PET-OMat-S (machine-learned potential) run on Al₈N₄P₂SbAs (Cm, No. 8) (remark: without LO-TO splitting) finished: highest optical phonon frequency at Γ = 711 1/cm
OFR2 run on VRuFePt (Pmmm, No. 47) (remark: doubtful) finished: near-Fermi-level density of states (DOS, window half-width ≈ 0.2 eV) = 0.853 states/eV per atom, average band velocity magnitude at EF = 3.360 10⁵ m/s, electron spin polarization in an energy window around EF = -13.80 %, maximum spin magnetic moment on a single atom = 2.597 Bohr magnetons
MVS run on TiCoRhSi (Cmmm, No. 65) finished: near-Fermi-level density of states (DOS, window half-width ≈ 0.4 eV) = 0.638 states/eV per atom
SevenNet-l3i5 (machine-learned potential) run on MgCd4STe4 (I-4m2) finished: volume per atom = 34 Å³/atom
vdW-DF2 run on Ta5Nb3Mn4In4 (I4mm) finished: 589 nm reflectivity = 60.84 %, refractive index at 589 nm = 4.182, extinction coefficient k at 589 nm = 3.983, refractive index at 193 nm = 0.726, extinction coefficient k at 193 nm = 2.553
r2SCAN meta-GGA run on KBiNb₂O₆ (I4̄2m, No. 121) finished: near-Fermi-level density of states (DOS, window half-width ≈ 0.2 eV) = 0.341 states/eV per atom
SOGGA run on ordered SnTe₀.₁₂₅S₀.₈₇₅ (Cm, No. 8) finished: electron band mass = 0.28 m0
PBEsol+DMFT run on HfCrNb₂C₄ (C2/m, No. 12) finished: largest long-lived d-shell local moment in the paramagnetic state = 1.472 Bohr magnetons, highest instantaneous on-site magnetic moment of the d electrons = 2.321 Bohr magnetons
HSE12s run on W₂Co₃PtNi₂ (Pmm2, No. 25), same cell size and shape as Fe₂Co₃PtNi₂ finished: near-Fermi-level density of states (DOS, window half-width ≈ 0.2 eV) = 0.488 states/eV per atom
DFT (PBEsol) run on Ta₄CdC₃ (P6₃/mmc, No. 194) finished: formation energy = -0.6 eV/atom
SevenNet-l3i5 (machine-learned potential) run on CeLi2Au3 (P4/mmm) finished: volume per atom = 19 Å³/atom
r2SCAN meta-GGA run on BaPb₂Te₃ (P3̄m1, No. 164), +0.5% (0001) biaxial strain finished: directionally averaged hole effective mass (harmonic mean) = 0.337 m0, median optical excitation energy = 3.195 eV, strain energy = 0.255 meV atom⁻¹, mean in-plane stress σ∥ (positive = tensile) = 0.226 GPa
HSE06 hybrid DFT run on Mo₃Ru₄Co (Cmm2, No. 35) finished: formation energy = 0.2 eV/atom
DFT (PBEsol) run on CuHgTlTe₃ (Cm, No. 8) finished: GH = 15.74 GPa, aggregate Young's modulus Y (VRH) = 42.21 GPa, VRH Poisson's ratio = 0.341, longitudinal sound velocity vl (polycrystalline) = 2.969 km s⁻¹, vt (polycrystal) = 1.458 km s⁻¹, θD^el = 153.8 K
LAK run on FeSeSN₃Cl₂ (P1̄, No. 2) finished: maximum spin magnetic moment on a single atom = 3.082 Bohr magnetons
PET-OMat-S (machine-learned potential) run on ScTiPd (P6̄2m, No. 189) finished: lowest Γ-point phonon frequency excluding acoustic modes (imaginary reported as negative) = 70.59 1/cm
AM05 run on MnCo₃ (P6₃/mmc, No. 194) finished: near-Fermi-level density of states (DOS, window half-width ≈ 0.2 eV) = 1.608 states/eV per atom, electron spin polarization in an energy window around EF = 34.91 %, maximum spin magnetic moment on a single atom = 0.546 Bohr magnetons [measured: Co0.75Mn0.25 (alloy, Fm-3m): ordered moment 0.6 μB (for Co, average moment)]
HSE06+BSE run on Mg₂As₂O₇ (C2/m, No. 12), same cell size and shape as Mg₂Ta₂O₇ finished: median optical excitation energy = 9.001 eV
PET-OMat-S (machine-learned potential) run on TaB₂ (R3̄m, No. 166) (remark: without LO-TO splitting) finished: highest optical phonon frequency at Γ = 873 1/cm
MACE-MPA-0 (machine-learned potential) run on TiCo2Sn (P4/mmm), +0.5% biaxial strain in the (001) plane finished: lowest Γ-point phonon frequency excluding acoustic modes (imaginary reported as negative) = 126.4 1/cm
CHGNet 0.3.0 (machine-learned potential) run on Re₂GaC (P6₃/mmc, No. 194), at 10 gigapascals finished: volume per atom = 12 Å³/atom
DFT (PBEsol) run on Hf₄NbCN₄ (R3m, No. 160) finished: formation energy = -1.7 eV/atom
HSE06 hybrid DFT run on CsClF₂ (P6₃/mmc, No. 194) finished: formation energy = -1.7 eV/atom
PBEsol+D3(BJ) run on C₅H₆N₂O₄ (P1̄, No. 2), at 3 gigapascals finished: calculated minimum direct band gap = 3.062 eV